DFT results

| compound | space group | system | method | result | measured |
|---|---|---|---|---|---|
| Ta2V3Mo | R-3m | Cr substituting for V, 1 in 12 | r²SCAN | lattice constant a 5.086 Å; lattice constant c 12.34 Å; mean distance from the doped site to its 6 nearest neighbours 2.511 Å; change in volume per atom -0.464 % | - |
| GaIn<sub>6</sub>N<sub>7</sub> | Imm2 | neutral O<sub>i</sub>, 28-atom supercell | B3LYP | calculated widest gap near the Fermi level 1.093 eV; calculated gap between filled and empty levels 1.093 eV | - |
| CuPS<sub>3</sub> | P4<sub>2</sub>/mnm | Te<sub>S</sub> (2-fold site), site fraction 1/24 | GGA-PBEsol | calculated widest gap near the Fermi level 0.746 eV; calculated gap between filled and empty levels 0.746 eV | undoped CuPS3 (P42/mnm): band gap = 2.2 eV (298 K, UV-vis diffuse reflectance) |
| TaNb2C2 | R-3m | (11-20) surface, 9.4 Å film | HSEsol+SOC | calculated band gap 0.00 eV | - |